Calculations on Cs2Ti6V2O17 (C2/m) with PBE+U yield a total magnetic moment per atom of 0.07 μ_B/atom.
Calculations on ordered Zr0.25Ti0.75O2 (Pm) with PBE yield a theoretical band gap of 2.83 eV.
With PBE, we obtain for α-NaVO3 (C2/c) (biaxial ε∥ = +2%, (001) plane) a strain energy per atom of 1.270 meV per atom and an average in-plane stress (tensile positive) of 0.883 GPa.
Calculations on Sc2GaAl2Sb5 (Imm2) with SevenNet-0 (machine-learned potential) yield an average volume per atom of 32.2 Å^3/atom.
Calculations on NaCo2TlO4 (C2/m) with PBE+U yield a formation energy of -1.24 eV per atom.
With LDA, we obtain for TaW3S8 (Pmm2) (remark: doubtful) a D(E) averaged from about 0.4 eV below to about 0.4 eV above EF of 0.222 states/eV per atom.
With rigid-ion Morse (force field), we obtain for MgZn5O6 (P-3m1) an average volume per atom of 9.1 Å^3/atom.
With PBE, we obtain for Fe3AsO7 (R3m) (spin polarisation off) an average volume per atom of 11.2 Å^3/atom.
Calculations on ordered AlSb0.5As0.5 (R3m) (under biaxial strain of -2.4% in the (0001) plane, other dimensions fixed) with PBE yield a theoretical direct gap Eg,dir of 0.514 eV.
Calculations on Pt2Pd3Ge2Si3 (P3m1) with SevenNet-0 (machine-learned potential) (remark: doubtful: it relaxed to a cell whose proportions differ from the given one's by over 8%) yield a C44 of 44.89 GPa and a Poisson's ratio (Voigt–Reuss–Hill average) of 0.442.
With PBEsol, we obtain for ordered W0.5Mo0.5Se3 (P4/mmm) (at 4 GPa) a lattice parameter a of 4.815 Å, a c lattice constant of 9.635 Å, a ρ_calc of 5.602 g/cm^3, a mean nearest-neighbor separation of 2.407 Å and an average of the 2 shortest interatomic distances from the Se site of 2.408 Å.
Calculations on ordered MgZr0.5Ti0.5O3 (P4/mmm) with PBEsol yield a ρ_calc of 3.843 g/cm^3, a mean nearest-neighbor separation of 2.101 Å, a lattice parameter a of 5.557 Å, a c lattice constant of 3.970 Å and an average of the 12 shortest interatomic distances from the Mg site of 2.789 Å.
Calculations on cubic perovskite BaCrO3 (Pm-3m) with PBEsol (remark: not the ground state) yield a D(E) averaged from about 0.2 eV below to about 0.2 eV above EF of 0.691 states/eV per atom, a spin polarization near the Fermi level of 93.11 %, a GH of 87.82 GPa, a Young's modulus (Voigt–Reuss–Hill average) of 227.0 GPa, a C11 of 244.5 GPa and a C12 of 151.1 GPa.
With CHGNet 0.3.0 (machine-learned potential), we obtain for stannite Cu2CdSnTe4 an average volume per atom of 31.2 Å^3/atom.
With LDA, we obtain for CoAl2O4 spinel (-3.6% strain along [110], no Poisson relaxation) (remark: doubtful) a harmonic mean of the directional hole effective masses of 3.733 m_0.
With GW (G0W0@PBE), we obtain for MgGeN2 (P3m1) a theoretical band gap of 1.18 eV. As measured, MgGeN2 (Pna21) has a band gap of 4.28 eV (film, optical transmittance).